DFT results

We ran r²SCAN on C substituting for N (next to 3 Al and 1 Mo) in MoAlN2 (No. 156) (x_C = 12.5%) and found that its lattice parameter a is 3.059 Å, its cell length c is 5.621 Å, its average distance from the impurity site to the 4 nearest atoms is 1.938 Å and its relative change in volume per atom is 2.396 %.
We ran r²SCAN on As substituting for S (site 3 of 4) in Cd5HgS4Te2 (No. 1) (substitution level 1/16) and found that its lattice parameter a is 4.296 Å, its b-axis length is 7.526 Å, its cell length c is 11.45 Å, its average distance from the impurity site to the 4 nearest atoms is 2.576 Å and its relative change in volume per atom is 0.227 %.
When Sc2AlN3 (I4/mmm) is calculated with HSE, the lattice parameter a is 3.105 Å, the cell length c is 12.97 Å, the ρ is 4.221 g cm⁻³, the ⟨dNN⟩ is 2.083 Å and the mean separation ⟨d⟩ between aluminum and its 6 closest neighbors is 2.151 Å.
When InAlP2 (I-42d) is calculated with HSE, the lattice parameter a is 5.683 Å, the cell length c is 11.31 Å, the ρ is 3.704 g cm⁻³, the ⟨dNN⟩ is 2.416 Å and the shortest interatomic distance is 2.372 Å.
When N substituting for O (site 1 of 2) in NaCoNi2O6 (C2/m) (1 in 30) is calculated with HSE, the lattice parameter a is 4.799 Å, the b-axis length is 8.307 Å, the cell length c is 5.916 Å, the average distance from the impurity site to the 3 nearest atoms is 1.807 Å and the relative change in volume per atom is 0.391 %.
We ran HSE on CsBaIrH6 (No. 216) and found that its lattice parameter a is 8.373 Å, its ρ is 5.301 g cm⁻³, its ⟨dNN⟩ is 1.970 Å and its shortest interatomic distance is 1.679 Å.
We ran r²SCAN on vanadium substituting for Ti in ZrTiFe2 (No. 123) (substitution level 1/8) and found that its lattice parameter a is 3.037 Å, its cell length c is 6.117 Å, its average distance from the impurity site to the 8 nearest atoms is 2.541 Å and its relative change in volume per atom is -0.675 %.
When In substituting for Cd in Cd3Zn4Se7 (No. 146) (substitution level 1/6) is calculated with r²SCAN, the lattice parameter a is 11.01 Å, the cell length c is 10.21 Å, the average distance from the impurity site to the 4 nearest atoms is 2.718 Å and the relative change in volume per atom is 1.448 %.
We ran GGA-PBEsol on a film with its surfaces parallel to the (100) planes of BaAg2GaGe (with a thickness of about 9 Å, orientation given in the ordered crystal's own axes) and found that its lattice parameter a is 4.549 Å, its b-axis length is 10.78 Å, its ⟨dNN⟩ is 2.764 Å and its height difference Δz between the highest and lowest atoms is 6.958 Å.
When Zr substituting for Hf in HfCo4Al3 (No. 123) (substitution level 1/4) is calculated with r²SCAN, the lattice parameter a is 4.139 Å, the cell length c is 5.832 Å, the average distance from the impurity site to the 8 nearest atoms is 2.583 Å and the relative change in volume per atom is 0.288 %.
We ran HSE on In substituting for Sr in Sr2SnO4 (No. 64) (substitution level 1/8) and found that its lattice parameter a is 5.736 Å, its b-axis length is 12.48 Å, its cell length c is 5.808 Å and its relative change in volume per atom is 0.231 %.
When Ca2AgIn8 (P4/mmm) is calculated with r²SCAN, the lattice parameter a is 4.809 Å and the cell length c is 12.02 Å.
We ran GGA-PBEsol on Ti3NbRu3Co (No. 38) and found that its lattice parameter a is 3.051 Å, its b-axis length is 8.635 Å and its cell length c is 8.612 Å.
We ran r²SCAN on Zn substituting for Fe in Ta4FeP (No. 124) (substitution level 1/4) and found that its lattice parameter a is 6.105 Å, its cell length c is 5.034 Å, its average distance from the impurity site to the 10 nearest atoms is 2.596 Å and its relative change in volume per atom is 0.285 %.
We ran r²SCAN on Co substituting for Ir in RbIrTe2 (R-3m) (1 in 7) and found that its lattice parameter a is 4.113 Å, its cell length c is 24.00 Å, its average distance from the impurity site to the 6 nearest atoms is 2.642 Å and its relative change in volume per atom is -0.758 %.
When Al substituting for Zn in Mg3Cu2Zn2P4 (No. 164) (substitution level 1/8) is calculated with r²SCAN, the lattice parameter a is 3.906 Å, the cell length c is 13.66 Å, the average distance from the impurity site to the 7 nearest atoms is 2.617 Å and the relative change in volume per atom is 0.826 %.
When Ag4CuIn (No. 123) is calculated with r²SCAN, the lattice parameter a is 3.010 Å, the cell length c is 11.40 Å, the ρ is 9.801 g cm⁻³, the ⟨dNN⟩ is 2.797 Å and the shortest interatomic distance is 2.660 Å.
When SrMg9Y2 (No. 12) is calculated with GGA-PBEsol, the lattice parameter a is 10.51 Å, the b-axis length is 6.074 Å and the cell length c is 10.48 Å.
When Hf4VC5 (No. 139) is calculated with r²SCAN, the lattice parameter a is 3.234 Å, the cell length c is 22.65 Å, the ρ is 11.56 g cm⁻³, the ⟨dNN⟩ is 2.206 Å and the shortest interatomic distance is 2.130 Å.
We ran r²SCAN on FrTl2F7 (Cmmm) and found that its lattice parameter a is 6.855 Å, its b-axis length is 11.72 Å and its cell length c is 4.399 Å.
When Ni3Cu (No. 44) is calculated with GGA-PBEsol, the lattice parameter a is 2.455 Å, the b-axis length is 8.078 Å, the cell length c is 4.277 Å, the ρ is 9.384 g cm⁻³, the ⟨dNN⟩ is 2.452 Å and the shortest interatomic distance is 2.451 Å.
We ran r²SCAN on P substituting for Si (site 3 of 7) in Si13C (No. 44) (x_P = 7.69%) and found that its lattice parameter a is 3.822 Å, its b-axis length is 26.09 Å, its cell length c is 5.121 Å, its average distance from the impurity site to its closest neighbour is 1.840 Å and its relative change in volume per atom is -1.586 %.
We ran HSE06+D3 on TiSn3S3Se5 (No. 6) and found that its lattice parameter a is 6.215 Å, its b-axis length is 7.427 Å, its cell length c is 6.425 Å, its ρ is 5.011 g cm⁻³, its ⟨dNN⟩ is 2.551 Å and its angle β between the conventional lattice vectors a and c is 90.46 degrees.
When Sb substituting for In in CuInTe2 (No. 122) (substitution level 1/8) is calculated with r²SCAN, the lattice parameter a is 6.265 Å, the cell length c is 12.50 Å, the average distance from the impurity site to the 4 nearest atoms is 2.986 Å and the relative change in volume per atom is 1.161 %.
When Zr6RhAl2 (No. 189) is calculated with r²SCAN, the lattice parameter a is 8.011 Å and the cell length c is 3.351 Å.
We ran r²SCAN on Ca2Ir2InSn3 (No. 8) and found that its lattice parameter a is 10.79 Å, its b-axis length is 4.363 Å, its cell length c is 7.572 Å, its ρ is 8.717 g cm⁻³, its ⟨dNN⟩ is 2.798 Å and its angle β between the conventional lattice vectors a and c is 90.32 degrees.
In the lab, Mg3Pb3P2TeO14 (P321) shows a = 8.407, c = 5.216 Å (trigonal, X-ray diffraction). When Mg3Pb3P2TeO14 (No. 150) is calculated with HSE, the lattice parameter a is 8.458 Å and the cell length c is 5.221 Å.
As measured, PbSnS3 (Pnma) has a = 8.738, b = 3.792, c = 14.052 Å (diffraction, on the paper's own axes) and a density of 6.01 g/cm³ (orthorhombic, calculated from X-ray cell). When suredaite (PbSnS3) is calculated with GGA-PBEsol, the lattice parameter a is 8.639 Å, the b-axis length is 3.809 Å, the cell length c is 13.98 Å, the ρ is 6.094 g cm⁻³, the ⟨dNN⟩ is 2.582 Å and the shortest interatomic distance is 2.489 Å.
We ran r²SCAN on Cd substituting for W in δ-WN (substitution level 1/18) and found that its lattice parameter a is 2.861 Å, its cell length c is 2.930 Å, its average distance from the impurity site to the 6 nearest atoms is 2.345 Å and its relative change in volume per atom is 1.996 %.
When Cu2CdSnS4 (I-42m) is measured, a = 5.586, c = 10.834 Å (stannite, 300 K). When stannite Cu2CdSnS4 is calculated with r²SCAN, the lattice parameter a is 5.586 Å and the cell length c is 10.88 Å.
We ran r²SCAN on Zn substituting for Pt (next to 4 Cu and 8 Pt) in Pt6CuSb (No. 123) (substitution level 1/24) and found that its lattice parameter a is 3.946 Å, its cell length c is 7.936 Å, its average distance from the impurity site to the 12 nearest atoms is 2.727 Å and its relative change in volume per atom is -0.329 %.
In the lab, ZrHg (P4/mmm) shows a = 3.15, c = 4.17 Å (tetragonal, AuCu type). When ZrHg (No. 123) is calculated with r²SCAN, the lattice parameter a is 3.155 Å, the cell length c is 4.268 Å, the ρ is 11.41 g cm⁻³, the ⟨dNN⟩ is 3.087 Å and the mean separation ⟨d⟩ between zirconium and its 12 closest neighbors is 3.110 Å.